Simulation summary

Task: estimate the PBEsol result for cadmium zinc hafnium oxide (CdZnHf<sub>2</sub>O<sub>6</sub>) (R3, #146).
Answer: conduction-band effective mass 0.41 m_e

Task: estimate the LDA result for iron oxide (Fe<sub>2</sub>O<sub>3</sub>) (R-3c, #167) (remark: not the ground state).
Answer: magnetic moment per atom 0.00 Bohr magnetons per atom
Experiment gives Fe2O3 (γ) a saturation moment per atom of 0.46 μB.

Task: estimate the PBE result for tantalum niobium vanadium nitride (TaNb<sub>3</sub>V<sub>2</sub>N<sub>6</sub>) (P3m1, #156).
Answer: D(E) averaged from about 0.4 eV below to about 0.4 eV above E<sub>F</sub> 0.179 states/eV per atom

Task: estimate the rSCAN result for L21 TiFe<sub>2</sub>Sn (ε<sub>biax</sub> = -0.8% in the (001) plane).
Answer: volume per atom 13.3 A^3/atom
Experiment gives unstrained TiFe2Sn (Fm-3m) a volume of 14.01 Å³/atom (diffraction).

Q: What does PET-OMat-S (machine-learned potential) give for intermetallic Ag<sub>2</sub>AuSn (P3m1, #156)?
A: The lowest optical phonon frequency at Γ (imaginary shown as negative) is 39.02 1/cm.

Q: What does GLLB-SC give for a 2D sheet of ordered W<sub>0.5</sub>Mo<sub>0.5</sub>S<sub>2</sub> (both in-plane lattice constants changed by -0.5%)?
A: The calculated minimum direct energy gap is 2.374 eV.

Task: estimate the PW91 result for intermetallic MnZn (Pm-3m, #221) (in the unit cell of AgZn).
Answer: D(E) averaged from about 0.2 eV below to about 0.2 eV above E<sub>F</sub> 0.804 states/eV per atom, average electron speed at the Fermi level 3.698 10⁵ m/s, spin polarisation of the electronic states near the Fermi level -52.11 % and largest on-site spin moment 3.489 μ_B
Experimentally, unstrained Mn0.50Zn0.50 (alloy, β1, CsCl type, Pm-3m) has an ordered moment of 3.4 μB (for Mn, canted, total Mn moment, neutron diffraction).

Task: estimate the LDA result for barium strontium titanium oxide (BaSrTi<sub>2</sub>O<sub>6</sub>) (Amm2, #38) (ε<sub>biax</sub> = +3% in the (001) plane).
Answer: calculated minimum direct energy gap 1.800 eV
Experimentally, BaSrTi2O6 (alloy, Pm-3m) has a smallest direct gap of 3.96 eV (film, optical transmittance).

Task: estimate the PET-OMAD-S (machine-learned potential) result for MoGeC<sub>2</sub> (P3m1, #156).
Answer: volume per atom 12.3 A^3/atom

Q: What does PBE give for B2 YAu?
A: The volume per atom is 23.4 A^3/atom.
When it is measured, the volume is 22.54 Å³/atom (diffraction).

Q: What does PBEsol give for strontium scandium niobium oxide (Sr<sub>2</sub>ScNbO<sub>6</sub>) (P4/mmm, #123)?
A: The calculated minimum direct energy gap is 0.914 eV.

Task: estimate the PBE result for CsCl-type AgF (ε<sub>biax</sub> = +1% in the (001) plane) (remark: doubtful).
Answer: D(E) averaged from about 0.2 eV below to about 0.2 eV above E<sub>F</sub> 0.113 states/eV per atom